First-principles data

formula	symmetry	case	experiment	theory	remark	result
WMoSe₂Te₂	P3m1	bismuth substitutional on tungsten, biaxial ε∥ = +2.25% on (0001), doping level 1/4	-	rev-vdW-DF2	-	unit cell dimension a 3.463 Å; lattice parameter c 13.63 Å; average of the 6 shortest interatomic distances from the doping site 2.920 Å; relative change in volume per atom 1.399 %
chalcostibite CuSbS₂ (100) surface	Pnma	9.0 Å thick	CuSbS2 (Pnma): ionisation energy = 4.98 eV (XPS)	DFT-r2SCAN	-	ionization potential 5.10 eV
TiVSi₄ (010) surface	P2₁/m	5.3 Å thick	-	PET-OMat-S (machine-learned potential)	-	surface energy per unit area 1.66 J m-2
ordered Ge₀.₀₆₂₅Si₀.₉₃₇₅	P3m1	-	-	DFT-PBEsol	-	unit cell dimension a 3.841 Å; lattice parameter c 25.38 Å
ordered Ba₁.₅Sr₀.₅S₃	Imm2	-	-	WC	-	calculated band gap 1.31 eV
ordered W₀.₅Mo₀.₅Te₂	P2₁/m	-	-	r2SCAN+D3(BJ)	-	N(E) within ~0.4 eV of EF 0.289 states/eV per atom
HfVO₄	Pc	-	-	DFT-PBEsol	-	N(E) within ~0.4 eV of EF 0.359 states/eV per atom; spin polarization around the Fermi energy 96.03 %; largest local magnetic moment (spin contribution) 0.988 μ_B
zinc-blende ZnS (110) surface	-	7.6 Å thick	electron affinity = 3.8 eV ((110) face, photoemission ionisation energy minus band gap)	r2SCAN+rVV10	-	E_vac − E_CBM 3.36 eV
Ga₃PO₇	R3m	neutral lithium interstitial, 33-site supercell	-	DFT-PBE	-	calculated widest band gap in the vicinity of the Fermi level 3.711 eV; calculated gap between the highest occupied and lowest unoccupied levels 0.000 eV
In₅AlN₆	P3m1	silicon substitutional on nitrogen (site 1 of 6), substituted fraction x = 1/18	-	DFT-PBE	-	ΔE_sub 2.95 eV
cubic CdTe	-	-	longitudinal speed of sound = 3.4 km/s (zincblende, 300 K), transverse speed of sound = 1.7 km/s (zincblende, 300 K), Debye temperature = 158 K (sphalerite, best fit to thermal property data)	Stillinger-Weber (force field)	-	polycrystalline longitudinal elastic wave velocity vl 3.435 km s⁻¹; polycrystalline shear wave velocity 1.843 km s⁻¹; θD from elastic constants 189.2 K
BiSbS₃	R3m	two-dimensional structure, 1 monolayer	-	DFT (LDA)	doubtful	ionization potential 6.41 eV